Simulation summary

[HSE06+BSE] chalcopyrite MgSiN2 [I-42d], +1% biaxial strain in the (001) plane: refractive index n at 589 nm with electron-hole interaction = 2.160
[HSE] C4Ti3V [Pm-3m]: mean density of states in a window of roughly ±0.4 eV centred on EF = 0.191 states/eV per atom
[vdW-DF2] Ba2O4Y [I4/mmm]: mean density of states in a window of roughly ±0.2 eV centred on EF = 1.519 states/eV per atom
[HSE] Li3Se2Te2V [Cmm2], same cell size and shape as Li3NbSe2Te2 (remark: without LO-TO splitting): top zone-centre optical mode = 416 cm⁻¹
[PET-MAD-S 1.6 (machine-learned potential)] Pb3Se4Sn [R-3m]: atomic volume = 29.1 Å3/atom
[RPA@r2SCAN] ordered Hf0.5Ti0.5O2 [I-4m2]: ΔHf = -3.43 eV/atom [measured: HfTiO4 (orthorhombic alpha-PbO2 type, disordered, Pbcn): formation enthalpy -2034 kJ/mol, or -3.513 eV/atom (powder, 298 K, oxide-melt solution calorimetry with tabulated oxide enthalpies)]
[r²SCAN] MgZnZr [P4/nmm], biaxial ε∥ = +2.4%, (001) plane: cell length a = 3.196 Å, lattice constant c = 11.51 Å, density ρ = 5.111 g/cm3, mean nearest-neighbor separation = 2.844 Å, shortest Zr–neighbor distance in the first coordination shell = 2.926 Å, distance from Zr to its farthest first-shell neighbor = 3.219 Å
[SevenNet-0 (machine-learned potential)] Lu7InO12 [Pm] (remark: without LO-TO splitting): top zone-centre optical mode = 607 cm⁻¹
[r²SCAN] As4BeCdGe2 [I-4]: lowest Γ-point phonon frequency excluding acoustic modes (imaginary reported as negative) = 70.92 cm⁻¹, κl,avg (300 K) = 14.57 W/(m·K), κph(300 K) perpendicular to the c axis = 15.42 W/(m·K), c-axis lattice thermal conductivity at 300 K = 12.89 W/(m·K), isotropic average of the lattice thermal conductivity tensor at 300 K in the absence of isotopic disorder = 15.16 W/(m·K)
[HISS] GeSeTh [I4/mmm]: atomic volume = 23.9 Å3/atom
[HSE] GeH6K2 [Fm-3m]: atomic volume = 13.8 Å3/atom
[r²SCAN] LaPtCuGa [R3m]: ΔHf = -0.74 eV/atom
[GGA-PBEsol] AgCu6Pt [P4/mmm] (remark: without LO-TO splitting): top zone-centre optical mode = 238 cm⁻¹
[PET-MAD-S 1.6 (machine-learned potential)] Cu2HgSSe3Ti [Cm]: ΔHf = -0.61 eV/atom
[SevenNet-l3i5 (machine-learned potential)] As4CoNiW2 [P-3m1] (remark: without LO-TO splitting): top zone-centre optical mode = 257 cm⁻¹
[optB86b-vdW] Ta2W3Zr [P4/mmm]: atomic volume = 17.3 Å3/atom
[optB88-vdW] Ti2Rh [I4/mmm], +1% biaxial strain in the (100) plane: calculated band gap = 0.00 eV [measured: unstrained Ti2Rh (phase not stated): band gap 0 eV (a metal, no gap)]
[r²SCAN] AuNi4 [R-3m], at 2 GPa: ΔV/V = -1.025 %
[r²SCAN] CaWO4 [I41/a]: elastic stiffness constant C44 = 34.14 GPa, maximum phonon frequency at Γ (simulation cell) = 922.4 cm⁻¹, Poisson's ratio (Hill) = 0.305, polycrystalline P-wave velocity = 4.720 km s⁻¹, transverse sound velocity vt of the polycrystalline aggregate = 2.498 km s⁻¹, Debye temperature (elastic) = 352.8 K [measured: C44 33.609 GPa (single crystal), Poisson's ratio 0.31 (tetragonal, 293 K, Hill average of single-crystal elastic constants), longitudinal speed of sound 4.553 km/s (tetragonal, 295 K, Hill average of measured adiabatic single-crystal elastic constants), transverse speed of sound 2.466 km/s (tetragonal, 293 K, Hill average of measured adiabatic single-crystal elastic constants), Debye temperature 349.5 K (tetragonal, 293 K, from elastic constants, Hill average of measured adiabatic single-crystal elastic constants)]
[SevenNet-0 (machine-learned potential)] Zr6Cr3Ir2Pd [Cmmm]: bulk modulus B0 = 206 GPa
[HSE] F6LiOs [P312] (remark: doubtful: two programs disagree under PBEsol): ΔHf = -2.25 eV/atom
[MS-B86bl] ScRhCu2 [P4/mmm]: atomic volume = 14.1 Å3/atom
[HLE17] PtSnS [Pca21] (remark: doubtful: the gap is so narrow that the bands may be inverted): hole effective mass mh* harmonically averaged over directions = 0.414 mₑ
[r²SCAN] Heusler Co2GaMn, +1.5% strain applied along the [111] axis: cell length a = 5.695 Å, density ρ = 8.721 g/cm3, mean nearest-neighbor separation = 2.456 Å, shortest Ga–neighbor distance in the first coordination shell = 2.456 Å, distance from Ga to its farthest first-shell neighbor = 2.495 Å, mean ε_trans = -0.255 % [measured: unstrained Co2GaMn (L21 full Heusler, Fm-3m): a = 5.77 Å (300 K, powder XRD)]